Calculated properties

MgSc2N (No. 194) by DFT (PBEsol) -> electronic density of states near the Fermi level (within about 0.2 eV) 0.961 states/eV per atom, C11 166.9 GPa, C12 64.53 GPa, C13 25.07 GPa, C33 150.7 GPa, C44 -2.76 GPa
Mg4LaY (No. 216), Y-site Hf, 1-in-8 replacement by HSE06 hybrid DFT -> electronic density of states near the Fermi level (within about 0.4 eV) 0.812 states/eV per atom
Eu3Bi2S4F4 (I4/mmm), sheet, 1 layer by rVV10 -> work function 3.38 eV
RbLiZnO2 (C2/m), (110) surface, 12.7 Å film by BEEF-vdW -> computed VBM–CBM gap 1.45 eV
Zr2TaSe6 (No. 148) by MS-B86bl -> electronic density of states near the Fermi level (within about 0.4 eV) 0.387 states/eV per atom
Mg6CuGaO8 (No. 123), neutral O vacancy (next to 2 Ga and 4 Mg), cell size N_atoms = 32 by r2SCAN meta-GGA -> mean radial shift ⟨Δr⟩ of the defect's first neighbours (negative if inward) -0.022 Å, maximum atomic displacement in the host lattice 0.472 Å
InGa4Sb5 (No. 44), (100) surface plane, film thickness 8.8 Å by HSE06 hybrid DFT -> computed VBM–CBM gap 1.15 eV
NaAgF2 (No. 166), Na-site Mg, 1-in-7 replacement by optPBE-vdW (remark: doubtful: it includes the strain energy of another functional's geometry) -> substitution energy E_sub -1.81 eV
SiSn (No. 53), (100) surface plane, 8.3 Å slab, dangling bonds saturated with H by DFT-LDA (remark: doubtful: it includes the strain energy of another functional's geometry) -> surface energy referenced to the bulk and molecular H2 0.034 J m-2
RhSi3As2 (No. 1), Rh-site Fe (site 2 of 2), 1-in-6 replacement by r2SCAN+rVV10 -> total spin magnetic moment of the cell 1 μB, max. atomic spin moment m_s 1.304 μB
Sc3SbSe2 (No. 15), (010) surface plane, film thickness 11.7 Å by r2SCAN meta-GGA -> electronic density of states near the Fermi level (within about 0.2 eV) 0.634 states/eV per atom
SrY2F8 (C2) by TM -> average electron effective mass 0.81 mₑ
Ga5Al3Se4S4 (No. 156), S-site Sb (site 1 of 4), 1-in-12 replacement by r2SCAN+D3(BJ) -> lattice parameter along the a axis 3.700 Å, unit-cell edge length c 31.61 Å, mean distance between the dopant and its 3 nearest neighbours 2.573 Å, per-atom volume change ΔV/V_0 1.451 %
LaPd6In (No. 123), In-site Hg, 1-in-4 replacement by optB86b-vdW -> computed energy gap between occupied and unoccupied states 0.000 eV
AlInGa3P5 (No. 8) by DFT (PBEsol) -> formation energy per atom -0.39 eV atom⁻¹
α-germanium monosulfide, Ge-site Sb, 1-in-16 replacement by MS1 (remark: doubtful: it includes the strain energy of another functional's geometry) -> substitution energy E_sub 1.08 eV
PbN3Br (No. 62), N-site C (site 3 of 3), 1-in-24 replacement by TASK -> total spin magnetic moment of the cell 0.999 μB, max. atomic spin moment m_s 0.431 μB
NbMo11Al4 (No. 38), neutral Mo vacancy (site 5 of 6), 32-atom supercell, referenced to the pure elements by r2SCAN meta-GGA -> formation energy E_f 3.89 eV
CaAgGe2 (No. 62), Ca-site Y, 1-in-8 replacement by GAM -> electronic density of states near the Fermi level (within about 0.4 eV) 0.292 states/eV per atom
α-copper pyroarsenate, neutral O vacancy (site 3 of 4), cell size N_atoms = 44 by r2SCAN meta-GGA (remark: not the ground state; doubtful: two programs disagree under PBEsol) -> total spin magnetic moment of the cell 8 μB
Cd4ZnSe2Te3 (No. 160), (11-20) surface plane, film thickness 4.4 Å by DFT (PBEsol) -> ionisation energy 5.53 eV
RbH2SeI (Pmma) by r2SCAN meta-GGA -> computed width of the largest electronic gap close to E_F 4.084 eV, computed energy gap between occupied and unoccupied states 4.084 eV
tetragonal chromium monoboride (No. 141) by BEEF-vdW -> volume 8.3 Å³/atom; vs measured: CrB (Cmcm): volume 8.55 Å³/atom (diffraction)
ferric oxide, slab cut parallel to the (100) plane, thickness ~10 Å, Co replacing the outermost Fe atoms by r2SCAN meta-GGA (remark: doubtful: the cell isn't fully relaxed) -> electronic density of states near the Fermi level (within about 0.2 eV) 0.226 states/eV per atom, electron spin polarization in an energy window around E_F -95.11 %, max. atomic spin moment m_s 3.888 μB
Sb6S2Te7 (C2/m), I substituting for Te (site 2 of 4), 1 in 21 by HSE06 hybrid DFT -> computed energy gap between occupied and unoccupied states 0.000 eV
Zr4VCN4 (I4mm), (110) surface, 4.5 Å film by r2SCAN meta-GGA -> electronic density of states near the Fermi level (within about 0.2 eV) 0.457 states/eV per atom, electron spin polarization in an energy window around E_F 5.38 %, max. atomic spin moment m_s 1.699 μB
Na2MnSnSe4 (No. 81), neutral Na vacancy (site 1 of 2), cell size N_atoms = 32 by PBEsol+DMFT -> largest long-lived d-shell local moment in the paramagnetic state 4.791 μB, highest instantaneous on-site magnetic moment of the d electrons 4.813 μB
CoNi5 (No. 123), (110) surface plane, film thickness 6.9 Å by r2SCAN meta-GGA -> computed VBM–CBM gap 0.00 eV
CdSn6ZnO8 (No. 6), neutral Sn vacancy (site 6 of 6), 32-atom supercell, referenced to the pure elements by r2SCAN meta-GGA (remark: doubtful: it includes the strain energy of another functional's geometry) -> formation energy E_f 1.71 eV
TiMnSb (Pnma), (010) surface, 3.8 Å film by DFT (PBEsol) (remark: doubtful) -> electronic density of states near the Fermi level (within about 0.2 eV) 1.004 states/eV per atom, electron spin polarization in an energy window around E_F -52.35 %, max. atomic spin moment m_s 2.628 μB
scandium(III) sulfide (No. 15), (010) surface plane, film thickness 16.3 Å by HSE06 hybrid DFT -> mean nearest-neighbour (NN) spacing 2.492 Å, film thickness (nucleus to nucleus) 14.59 Å, shortest interatomic distance d_min 2.399 Å
Y5CuTe4 (I4/m), Ag substituting for Cu, 1 in 4 by DFT (PBEsol) -> electronic density of states near the Fermi level (within about 0.4 eV) 0.560 states/eV per atom